Calculated properties

Task: estimate the PBEsol result for the point defect Co_Al in AlLiO2 (P3m1, No. 156) (1 out of 9).
Answer: unit-cell parameter a 3.048 Å, lattice parameter c 5.007 Å, doped-site bond distance d_avg, averaged over the 4 nearest neighbours 1.934 Å and relative change in mean atomic volume 1.207 %

Q: What does PBEsol give for YScO3 (R3c, No. 161)?
A: The unit-cell parameter a is 5.541 Å and the lattice parameter c is 14.29 Å.

Q: What does PBE give for AlInN2 (R3m, No. 160)?
A: The unit-cell parameter a is 3.330 Å and the lattice parameter c is 16.55 Å.

Q: What does PBEsol give for CoP (Pnma)?
A: The unit-cell parameter a is 4.999 Å, the b is 3.235 Å, the lattice parameter c is 5.465 Å, the calculated density is 6.756 g/cc, the avg. NN distance rNN is 2.177 Å and the shortest interatomic distance is 2.177 Å.
Experiment gives it a = 5.08, b = 3.28, c = 5.59 Å (powder X-ray diffraction, on the paper's own axes) and a density of 6.24 g/cm³ (MnP type).

Task: estimate the r2SCAN+D3(BJ) result for NbMoSe4 (P-6m2).
Answer: unit-cell parameter a 3.380 Å and lattice parameter c 12.90 Å

Q: What does PBEsol give for the point defect N_O (site 3 of 3) in VTlO3 (Pbcm, No. 57) (1 out of 24)?
A: The unit-cell parameter a is 5.339 Å, the b is 10.63 Å, the lattice parameter c is 5.726 Å, the average distance from the dopant site to its nearest neighbor is 1.737 Å and the relative change in mean atomic volume is -0.404 %.

Q: What does PBE+D3(BJ) give for Sn2SSe3 (P3m1, No. 156)?
A: The unit-cell parameter a is 3.801 Å and the lattice parameter c is 11.90 Å.

Task: estimate the PBEsol result for Pt3Cs2S2Se2 (Fmm2, No. 42).
Answer: unit-cell parameter a 6.506 Å, b 11.09 Å, lattice parameter c 13.71 Å, calculated density 7.206 g/cc, avg. NN distance rNN 2.676 Å and shortest interatomic distance 2.341 Å

Q: What does r2SCAN+D3(BJ) give for SnSSe (P2_1/m, No. 11)?
A: The unit-cell parameter a is 6.116 Å, the b is 3.745 Å, the lattice parameter c is 6.475 Å, the calculated density is 5.144 g/cc, the avg. NN distance rNN is 2.616 Å and the β (conventional cell) is 90.61 degrees.

Q: What does PBEsol give for kesterite-type ZnAg2GeS4?
A: The unit-cell parameter a is 5.640 Å and the lattice parameter c is 10.49 Å.

Task: estimate the PBE result for the point defect Al_Ge in WGeSi (I4mm, No. 107) (1 out of 9).
Answer: unit-cell parameter a 3.282 Å, lattice parameter c 8.100 Å, doped-site bond distance d_avg, averaged over the 10 nearest neighbours 2.689 Å and relative change in mean atomic volume -0.101 %

Task: estimate the r²SCAN result for SnZnAsP (Cc, No. 9).
Answer: unit-cell parameter a 8.141 Å, b 8.143 Å, lattice parameter c 7.058 Å, calculated density 5.038 g/cc, avg. NN distance rNN 2.436 Å and β (conventional cell) 125.2 degrees

Task: estimate the PBE result for the point defect Ge_Ga (4-fold site) in monoclinic Ga2O3 (doped with 25% germanium).
Answer: unit-cell parameter a 12.68 Å, b 3.096 Å, lattice parameter c 6.046 Å, doped-site bond distance d_avg, averaged over the 4 nearest neighbours 1.918 Å and relative change in mean atomic volume 4.249 %

Task: estimate the PBE+D3(BJ) result for MoSSe (P-3m1, No. 164) (biaxially strained by -3% in the ordered crystal's own (0001) plane).
Answer: unit-cell parameter a 3.115 Å and lattice parameter c 12.57 Å

Q: What does PBE give for InSc4YN6 (C2, No. 5)?
A: The unit-cell parameter a is 5.652 Å, the b is 9.783 Å and the lattice parameter c is 5.663 Å.

Q: What does LDA give for Al6PAs5 (Cm, No. 8)?
A: The unit-cell parameter a is 20.57 Å, the b is 3.964 Å and the lattice parameter c is 6.858 Å.

Task: estimate the PBE result for the point defect Sn_Al (site 4 of 5) in Al10NbTa (P312, No. 149) (doped with 10% tin).
Answer: unit-cell parameter a 5.094 Å, lattice parameter c 9.123 Å, doped-site bond distance d_avg, averaged over the 12 nearest neighbours 2.939 Å and relative change in mean atomic volume 4.638 %

Q: What does LDA give for zircon (ZrSiO4)?
A: The unit-cell parameter a is 6.551 Å, the lattice parameter c is 5.949 Å, the calculated density is 4.769 g/cc, the avg. NN distance rNN is 1.707 Å and the shortest interatomic distance is 1.629 Å.
In experiments on it, a = 6.604, c = 6.006 Å (zircon, natural, annealed 1 h at 1100 C in borate flux, X-ray powder diffraction) and the density is 4.7 g/cm³ (zircon, 298 K).

Q: What does PBEsol give for OsSbS (P2_1/c, No. 14)?
A: The unit-cell parameter a is 6.212 Å, the b is 6.133 Å, the lattice parameter c is 6.219 Å, the calculated density is 10.38 g/cc, the avg. NN distance rNN is 2.420 Å and the β (conventional cell) is 111.6 degrees.
When OsSbS (P21/c) is measured, the density is 10.35 g/cm³ (arsenopyrite type, 298 K, X-ray density).

Q: What does PBEsol give for CuKO (I4/mmm, No. 139)?
A: The unit-cell parameter a is 9.164 Å and the lattice parameter c is 5.441 Å.
In experiments on it, a = 9.35, c = 5.44 Å (diffraction).

Task: estimate the r²SCAN result for HfTaB2 (P4/mmm).
Answer: unit-cell parameter a 3.318 Å, lattice parameter c 4.688 Å, calculated density 12.26 g/cc, avg. NN distance rNN 2.344 Å and shortest interatomic distance 2.344 Å

Task: estimate the r²SCAN result for LiMg14Zr (Amm2).
Answer: unit-cell parameter a 10.12 Å, b 6.417 Å and lattice parameter c 11.01 Å

Task: estimate the PBEsol result for Pd (Cmcm, No. 63).
Answer: unit-cell parameter a 2.714 Å, b 4.716 Å, lattice parameter c 4.563 Å, calculated density 12.10 g/cc, avg. NN distance rNN 2.714 Å and mean separation ⟨d⟩ between palladium and its 12 closest neighbors 2.744 Å
In the lab, Pd (fcc, Fm-3m) shows a density of 12.01 g/cm³ (298 K).

Task: estimate the r²SCAN result for Ti3MoSi2C6 (C2).
Answer: unit-cell parameter a 10.24 Å, b 4.576 Å and lattice parameter c 6.547 Å